## TaNbRe2 in P2/m
GGA-PBE results
volume: 16 Å³ per atom

## InGaNAs in Cm
GGA-PBEsol results
volume: 19 Å³ per atom

## Al3Zn in Pm-3m
AM05 results
volume: 16 Å³ per atom

## LaAu in Cmcm, No. 63
GGA-PBE results
volume: 28 Å³ per atom

## NaGaSe2 in P-6m2, No. 187
PBE+D3(BJ) results
remark: doubtful
volume: 27 Å³ per atom

## cubic SrTiO3, +1% uniaxial strain along [111]
SevenNet-l3i5 (machine-learned potential) results
volume: 12 Å³ per atom
lab value: unstrained SrTiO3 (Pm-3m): volume 11.85 Å³/atom (diffraction)

## TiTaSi2 in P-6m2, +1.2% uniaxial strain along [001]
MACE-MPA-0 (machine-learned potential) results
volume: 15 Å³ per atom

## W4SSe7 in Pm
PBE+D3(BJ) results
volume: 20 Å³ per atom